Task: estimate the BLYP+D3(BJ) result for RbLi2BiCl6(11-20) in No. 148 (film 6.6 angstroms in thickness) (remark: doubtful: it includes the strain energy of another functional's geometry).
Answer: specific surface energy 0.36 J/m²

Q: What does HSE give for MgSc6Ir5(001) in No. 71 (film 20.6 angstroms in thickness) (remark: doubtful: it includes the strain energy of another functional's geometry)?
A: The specific surface energy is 1.96 J/m².

Q: What does r²SCAN give for NaH3Si2O6 in No. 43?
A: The one-third of the trace of the high-frequency dielectric tensor is 2.286 and the long-wavelength index of refraction (isotropic average) is 1.512.
When it is measured, the refractive index is 1.523 (at 589 nm, greatest principal value).

Q: What does r²SCAN give for a neutral Ge vacancy in HfGe2SiO8 in No. 12 (supercell size: 24 atoms)?
A: The total magnetization of the cell is 4 Bohr magnetons and the largest local magnetic moment (spin contribution) is 0.745 Bohr magnetons.

Q: What does HSE give for Mn substituting for Fe in CuFeI4 in C2 (1 in 6)?
A: The calculated widest band gap in the vicinity of the Fermi level is 1.365 eV, the calculated highest occupied to lowest unoccupied eigenvalue gap is 0.297 eV, the total magnetization of the cell is 1 Bohr magnetons and the largest local magnetic moment (spin contribution) is 4.380 Bohr magnetons.

Q: What does r²SCAN give for RbO2 in No. 15?
A: The a is 6.945 Å, the length of lattice vector b is 4.515 Å, the unit-cell parameter c is 7.485 Å, the ρ is 3.449 g/cc, the mean nearest-neighbour distance is 1.808 Å and the lattice angle β of the conventional cell is 105.4 degrees.
In the lab, RbO2 (I4/mmm) shows a density of 3.05 g/cm³.

Task: estimate the BEEF-vdW result for CuGeAsSe(11-20) in No. 160 (film 5.9 angstroms in thickness) (remark: doubtful).
Answer: DOS within ~0.2 eV of EF 0.471 states/eV per atom

Q: What does r²SCAN+D4 give for S at the O position in Sr2CuO2Cl in No. 166 (1/8 substitution)?
A: The substitutional energy is 2.30 eV.

Q: What does r²SCAN+SOC give for Hg at the Ga position in Nb4InGaB2 in No. 187 (1/4 substitution)?
A: The DOS within ~0.4 eV of EF is 0.331 states/eV per atom.

Task: estimate the PET-OMat-S (machine-learned potential) result for ZrTi5BSb2 in No. 38.
Answer: GH 70.97 GPa, VRH Young's modulus 177.5 GPa, highest phonon frequency at q = 0 for the cell used in the calculation 508.7 1/cm, Ti6BSb2–Zr6BSb2 mixing energy (P-62m endmembers as reference) -10.88 meV per atom, VRH Poisson's ratio 0.251 and aggregate compressional wave velocity VP 5.885 km/s

Task: estimate the rev-vdW-DF2 result for Hf at the Nb position (14-fold site) in Ti2Nb5Mo in No. 139 (1/20 substitution) (remark: doubtful: it includes the strain energy of another functional's geometry).
Answer: substitutional energy 0.04 eV

Q: What does GGA-PBEsol give for the (100) surface of TlSe-type InGaTe2 in I4/mcm (16.5 Å film)?
A: The specific surface energy is 0.21 J/m².

Task: estimate the GGA-PBEsol result for Ti5Cr(100) in No. 65 (film 6.7 angstroms in thickness).
Answer: specific surface energy 2.12 J/m²

Q: What does PET-OMAD-S (machine-learned potential) give for GaAlAs2(100) in No. 44 (film 9.3 angstroms in thickness)?
A: The specific surface energy is 0.50 J/m².

Task: estimate the HSE06+D3(BJ) result for LaSc3I4Br4 in No. 8 (remark: doubtful: the cell and its end members may not have kept one structure).
Answer: ScIBr–LaIBr mixing energy (P21/m endmembers as reference) 20.53 meV per atom

Q: What does r²SCAN+SOC give for a neutral Ag vacancy in LaScAgGa in No. 216 (supercell size: 32 atoms)?
A: The DOS within ~0.4 eV of EF is 0.803 states/eV per atom.

Task: estimate the HISS result for a free-standing 2D crystal of SrPb2O2Cl2 in No. 12 (2 monolayers).
Answer: E_vac − E_CBM 2.97 eV

Task: estimate the EAM (force field) result for Ta3W in No. 123.
Answer: bulk modulus B 217 GPa

Task: estimate the GGA-PBEsol result for a neutral Mo vacancy (site 3 of 3) in Mo3Rh5 in Amm2 (32-atom cell).
Answer: DOS within ~0.4 eV of EF 0.842 states/eV per atom

Task: estimate the PET-OMat-S (machine-learned potential) result for CaPdAuGa2(100) in No. 129 (film 6.3 angstroms in thickness).
Answer: specific surface energy 0.78 J/m²

Q: What does rev-vdW-DF2 give for a neutral W self-interstitial in W2SSe3 in No. 44 (24-atom supercell, elemental reference states) (remark: doubtful: it includes the strain energy of another functional's geometry)?
A: The defect formation energy is 4.44 eV.

Q: What does optB88-vdW give for HfTi4C5(110) in No. 139 (film 6.6 angstroms in thickness) (remark: doubtful: it includes the strain energy of another functional's geometry)?
A: The specific surface energy is 1.92 J/m².

Q: What does GGA-PBEsol give for Mn substituting for Ti (site 1 of 3) in Ti10Ga6N in P-31m (1 in 20)?
A: The DOS within ~0.4 eV of EF is 0.877 states/eV per atom.

Q: What does r²SCAN-L give for neutral antisite Cu on the Y sublattice in Y2CuZnAs2O2 in No. 115 (32-atom supercell, elemental reference states) (remark: doubtful: it includes the strain energy of another functional's geometry)?
A: The defect formation energy is 7.40 eV.

Task: estimate the GGA-PBEsol result for a neutral In vacancy (site 3 of 5) in Ca3MgIn12 in No. 123 (32-atom supercell, elemental reference states) (remark: doubtful).
Answer: defect formation energy 0.74 eV

Task: estimate the MVS result for Hf at the Y position (next to 3 N) in Y8CN3 in No. 166 (1/32 substitution).
Answer: DOS within ~0.4 eV of EF 0.573 states/eV per atom

Q: What does TM give for a thin film exposing the (010) face of SrCaGa2 (~8 Å thick, indexed on the ordered crystal's axes, outermost Ca replaced by Ba)?
A: The vacuum work function is 2.45 eV.

Q: What does DFT-LDA give for Ga at the Sn position (7-fold site) in Co3Sn7 in No. 229 (1/28 substitution)?
A: The DOS within ~0.4 eV of EF is 0.464 states/eV per atom.

Q: What does RS-DDH give for Cs2CuAgO2 in No. 69?
A: The calculated Eg is 3.45 eV.

Q: What does MS-B86bl give for neutral antisite Zn on the Sb sublattice in Sc6ZnSb2 in No. 189 (supercell size: 27 atoms)?
A: The DOS within ~0.4 eV of EF is 1.268 states/eV per atom.

Q: What does GGA-PBEsol give for AgZnBi in No. 12?
A: The DOS within ~0.4 eV of EF is 0.255 states/eV per atom.

Q: What does r²SCAN+SOC give for Nb at the Ta position (site 1 of 2) in TiTa2WN4 in No. 156 (1/8 substitution)?
A: The substitutional energy is -0.05 eV.